formula, space group, system, theory, remark, result, measured
VWAuPt, Pmmm, -, revTPSS, -, mean atomic volume 14.9 Å^3/atom, -
C1 Hf3 Pb1, #63, -, r2SCAN+rVV10, -, calculated energy gap 0.00 eV, -
LaBiCu2O2Te2, P4mm, -, DFT-HSE06, -, mean atomic volume 20.0 Å^3/atom, -
B2 S6 Sn1 Ti1, #148, (0001) in-plane biaxial strain of -0.5%, DFT (LDA), -, strain energy 0.394 meV atom⁻¹; average in-plane stress (tensile positive) -0.581 GPa, -
Cd1 S2 Sn1, #5, -, DFT-PBEsol, -, mean atomic volume 23.7 Å^3/atom, -
C1 Si6 Sn1, #111, (001) in-plane biaxial strain of +2.4%, GFN1-xTB (tight binding), -, mean atomic volume 20.1 Å^3/atom, -
Ga1 In3 N1 Sb3, #160, -, DFT-PBEsol, -, density of states within about 0.2 eV of the Fermi energy 0.197 states/eV per atom; Hill-averaged shear modulus GH 17.25 GPa; modulus of elasticity (Hill average) 46.45 GPa; C11 68.39 GPa; C12 40.87 GPa; C13 34.56 GPa, -
Pd1 Pt1 Ru2, #123, -, DFT-HSE06, -, C13 229.6 GPa; C33 408.2 GPa; C44 187.2 GPa; polycrystalline Poisson's ratio ν (Hill average) 0.300; polycrystalline longitudinal sound velocity 5.626 km s⁻¹; transverse sound velocity vt of the polycrystalline aggregate 3.009 km s⁻¹, -
Co1 Fe2 Ni1 P4 Pd4, #121, strained +4.5% in shear between [100] and [001], DFT-PBEsol, without LO-TO splitting, top zone-centre optical mode 462 cm^-1, -
3R β-CuCNS, -, -, PET-OMat-S+D3(BJ) (machine-learned potential), -, mean κ_lat (T = 300 K) 4.324 W m-1 K-1; lattice thermal conductivity perpendicular to the c axis at 300 K 3.548 W m-1 K-1; κL along the c axis at 300 K 5.874 W m-1 K-1; average lattice thermal conductivity of the isotopically pure crystal at 300 K 4.342 W m-1 K-1, -
W5Ag, Cmmm, -, DFT (LDA), -, density of states within about 0.4 eV of the Fermi energy 0.882 states/eV per atom, -
F6 P1 Rh1, #148, -, SevenNet-0 (machine-learned potential), -, mean atomic volume 12.8 Å^3/atom, -
Ga2 Ir3 Sr1, #191, -, r2SCAN+SOC, doubtful, density of states within about 0.2 eV of the Fermi energy 0.581 states/eV per atom, -
O6 Ta2 Zn1, #136, -, SevenNet-0 (machine-learned potential), -, Hill-averaged shear modulus GH 74.44 GPa; modulus of elasticity (Hill average) 196.5 GPa; C11 231.3 GPa; C12 153.8 GPa; C13 137.9 GPa; C33 324.8 GPa, -
shandite-type Ni3In2Se2, -, (11-20) in-plane biaxial strain of -1.5%, DFT-r2SCAN, -, length of lattice vector a 5.377 Å; lattice constant c 13.95 Å; calculated density 7.923 g/cm3; average distance from each atom to its closest neighbor 2.395 Å; shortest Ni–X distance (X in the first shell) 2.254 Å; longest Ni bond length in the first coordination shell 2.263 Å, "unstrained Ni3In2Se2 (R-3m): a = 5.43, c = 14.24 Å (295 K, powder XRD)"
SrCaPd2Ga2, P-3m1, -, MACE-MPA-0 (machine-learned potential), -, Hill-averaged shear modulus GH 19.21 GPa; modulus of elasticity (Hill average) 50.76 GPa; C11 96.57 GPa; C12 56.44 GPa; C13 35.57 GPa; C33 40.83 GPa, -